First-principles data

[HSE] Ba2YInSe5 [Cmc2_1, No. 36]: calculated direct gap Eg^dir = 2.12 eV; vs observed: band gap = 2.31 eV (powder, diffuse reflectance)
[AM05] TlBiS2 [R-3m]: calculated direct gap Eg^dir = 0.35 eV; vs observed: band gap = 0.4 eV
[revTPSS] tetragonal Nb5Ge3: length of lattice vector a = 10.135 angstrom, c-axis lattice parameter = 5.104 angstrom; vs observed: a = 10.14, c = 5.15 Å (W5Si3 type)
[optB86b-vdW] jadarite (NaLiHSiB3O8): length of lattice vector a = 6.746 angstrom, cell parameter along the b axis = 13.864 angstrom, c-axis lattice parameter = 7.670 angstrom, lattice parameter β = 124.04 °
[r2SCAN+D3] dolomite (calcium magnesium carbonate): static relative permittivity = 7; vs observed: static permittivity = 6.8 (dolomite, mean value for natural mineral)
[LDA] Cs2Sb [Pnma, No. 62]: volume per atom = 43 Å3/atom; vs observed: volume = 46.27 Å³/atom (diffraction)
[r²SCAN] perovskite potassium magnesium fluoride: effective isotropic shear modulus μ = 51.5 GPa, isotropic modulus of elasticity E = 127 GPa, Poisson's ratio of a randomly oriented polycrystal = 0.230, second-order elastic constant C11 = 149 GPa, second-order elastic constant C12 = 42.5 GPa, second-order elastic constant C13 = 42.5 GPa; vs observed: shear modulus = 48.8 GPa, Poisson's ratio = 0.233 (cubic perovskite, 293 K, Hill average of single-crystal elastic constants, ultrasonic pulse), C11 = 138 GPa, C12 = 44.1 GPa (298 K, ultrasonic pulse superposition)
[GGA-PBE] 1T-zirconium disulfide (remark: the highest of several in any direction): ωLO(Γ) = 333 cm-1
[r²SCAN] barium hydride [Pnma, No. 62]: atomization energy per atom = 2.87 eV atom⁻¹
[LAK] Hg3Se2Br2 [C2/m, No. 12], on the r2SCAN+rVV10 structure: calculated direct gap Eg^dir = 2.08 eV; vs observed: band gap = 2.22 eV (direct)
[r2SCAN0] α-cesium chloride [Pm-3m, No. 221]: frequency of the q = 0 transverse optical mode = 96.1 cm-1; vs observed: zone-centre TO phonon = 101 cm⁻¹ (CsCl type)
[HISS] BaSn2S5 [Pccn, No. 56], on the r2SCAN+rVV10 structure: calculated band gap Eg = 2.9 eV; vs observed: BaSn2S5 (orthorhombic): band gap = 2.35 eV (single crystal, approximate value)
[PBE+D3] thulium phosphate [I4_1/amd, No. 141] (remark: the highest of several in any direction): ωLO(Γ) = 1160 cm-1
[BLYP] rock-salt barium selenide: second-order elastic constant C33 = 69.2 GPa, second-order elastic constant C44 = 16.3 GPa, second-order elastic constant C66 = 16.3 GPa
[vdW-DF-cx] beryllium aluminum silicate [P6/mcc, No. 192]: length of lattice vector a = 9.273 angstrom, c-axis lattice parameter = 9.260 angstrom; vs observed: a = 9.19, c = 9.19 Å (beryl)
[GGA-PBE] Na2Be4(B2O5)(BO3)2 [P1]: volume per atom = 10 Å3/atom